First-principles data

Zr₄AuAg [P4/mmm]; MACE-MPA-0 (machine-learned potential); ΔH_f -0.26 eV/atom
ZrSiO₄ [I-4m2]; DFT (PBEsol); calculated band-gap energy 3.37 eV [measured: ZrSiO4 (I41/amd): band gap 7.1 eV (estimate from synchrotron-excited luminescence spectra)]
MgHg₅Se₄Te₂ [P3m1]; DFT (PBEsol); average volume per atom 30.3 Å³/atom
In₅AsSb₄ [R3m]; DFT (r2SCAN); lowest zone-center optical phonon frequency (negative if imaginary) 26.51 cm^-1